Simulation summary

1. NaCl-type silver monochloride, -0.75% uniaxial strain along [110]: MACE-MPA-0+D3(BJ) (machine-learned potential) energy relative to the unstrained cell 0.055 meV/atom, uniaxial stress, positive in tension -0.109 GPa
2. yttrium monoaluminate (YAlO3) [P63/mmc], on the lattice of InAlO3: DFT-PBE hole mass (harmonic mean over directions) 1.286 m_e
3. AgCu2Sn [F-43m]: DFT-r2SCAN energy of formation 0.17 eV/atom
4. ordered Na0.8Li0.2F [R-3m], -0.5% uniaxial strain along [0001]: SevenNet-l3i5 (machine-learned potential) energy relative to the unstrained cell 0.071 meV/atom, uniaxial stress, positive in tension -0.368 GPa
5. Ge7Si3 [R3m], -0.5% biaxial strain in the (11-20) plane: DFT-PBE energy relative to the unstrained cell 0.666 meV/atom, mean in-plane stress, positive in tension -0.820 GPa
6. liberite (lithium beryllium silicate): DFT-PBEsol volume 8.9 Å³/atom; vs expt.: volume 8.88 Å³/atom (diffraction)
7. ordered Hf0.5Ti0.5O2 [Pmn21]: DFT-r2SCAN (remark: doubtful: it includes the strain energy of another functional's geometry) energy of formation -3.58 eV/atom; vs expt.: HfTiO4 (orthorhombic alpha-PbO2 type, disordered, Pbcn): formation enthalpy -2034 kJ/mol, or -3.513 eV/atom (powder, 298 K, oxide-melt solution calorimetry with tabulated oxide enthalpies)
8. GeWO5 [I4mm]: DFT-r2SCAN volume 16.0 Å³/atom
9. ordered InSb0.25As0.75 [P-43m]: PBE0 computed smallest direct gap 0.796 eV
10. CuVTiO4 [C2/m]: PBE+U volume 11.2 Å³/atom
11. Fe3CoPt3Ni [P2/m]: DFT (LDA) (remark: doubtful: it includes the strain energy of another functional's geometry) energy of formation -0.09 eV/atom
12. RuPtAgAl [F-43m]: DFT-PBEsol lattice constant a 6.156 Å, density 12.27 g/cm³, mean distance to the nearest neighbour 2.666 Å
13. Rb4FeSbCl12 [P4/mmm], -1% biaxial strain in the (001) plane: DFT-PBE largest spin moment on one atom 3.871 μB, energy relative to the unstrained cell 0.483 meV/atom, mean in-plane stress, positive in tension -0.164 GPa
14. TaMoS4 [P-6m2], +1% biaxial strain in the (0001) plane: PBE+D3(BJ) strain normal to the (0001) plane -0.228 %
15. magnesium hafnate (MgHfO3) [R3c]: r²SCAN+rVV10 volume 11.3 Å³/atom
16. LiVF6 [P21/c]: DFT-r2SCAN largest spin moment on one atom 0.000 μB
17. PtNiSi4 [R-3m], at 2.5 GPa: DFT-PBEsol volume 14.4 Å³/atom
18. NaCdVF6 [P-31c]: PBE+U net moment 0.22 μB/atom
19. Sr6CN2S [P4/mmm]: DFT-PBEsol energy of formation -0.36 eV/atom
20. molybdenum monophosphide (MoP) [P-6m2]: DFT-PBE density of states within about 0.2 eV of the Fermi level 0.405 states/eV per atom, mean Fermi velocity 6.040 10⁵ m/s
21. Ge2SeTe [R-3m], at 0.5 GPa: PET-OMAD-S (machine-learned potential) volume 23.4 Å³/atom
22. GaAl2P3 [I-4m2]: PET-OMAD-S (machine-learned potential) energy of formation -0.51 eV/atom
23. wurtzite CuI [P63mc]: DFT (LDA) (remark: without LO-TO splitting) top optical phonon 164 cm-1; vs expt.: CuI (F-43m): highest zone-centre phonon 126 cm⁻¹ (300 K, inelastic neutron scattering)
24. KMgAs [P4/nmm]: PET-OMat-S (machine-learned potential) energy of formation -0.68 eV/atom
25. ordered Si0.5Ge0.25Sn0.25 [Pmm2], -2.4% biaxial strain in the (001) plane: DFT-PBEsol energy relative to the unstrained cell 11.00 meV/atom, mean in-plane stress, positive in tension -3.028 GPa
26. RbK5Br6 [C2/m]: MACE-MPA-0+D3(BJ) (machine-learned potential) bulk modulus 17 GPa
27. MnP-type tungsten monophosphide, +1.5% biaxial strain in the (001) plane: DFT-PBE lattice constant a 5.842 Å, lattice constant b 3.319 Å, lattice constant c 6.179 Å, density 11.91 g/cm³, mean distance to the nearest neighbour 2.482 Å, shortest distance from P to its first shell of neighbours 2.482 Å; vs expt.: WP (Pnma): a = 5.732, b = 3.249, c = 6.225 Å (single crystal, 120 K, single-crystal XRD, on the paper's own axes); unstrained WP (MnP-type, Pnma): density 12.3 g/cm³
28. cesium hexaiodoplatinate(IV) (Cs2PtI6) [Fm-3m], -1.2% biaxial strain in the (001) plane: SevenNet-l3i5+D3(BJ) (machine-learned potential) energy relative to the unstrained cell 0.497 meV/atom, mean in-plane stress, positive in tension -0.171 GPa
29. ordered Ge0.25Si0.75 [R3m], at 1 GPa: DFT-PBE lattice constant a 3.904 Å, lattice constant c 19.12 Å, density 3.097 g/cm³, mean distance to the nearest neighbour 2.374 Å, shortest distance from Si to its first shell of neighbours 2.358 Å, longest distance from Si to its first shell of neighbours 2.422 Å
30. SrZnSn2O6 [P4/mmm]: DFT-PBE volume 13.4 Å³/atom
31. KLiMoN2 [P-4m2]: DFT-r2SCAN computed band gap 0.00 eV
32. AlInGa4As6 [Cm], +3.6% biaxial strain in the (001) plane, other dimensions held: PBE0@PBE (remark: doubtful: a single step from semilocal orbitals may not be sound here) computed band gap 0.45 eV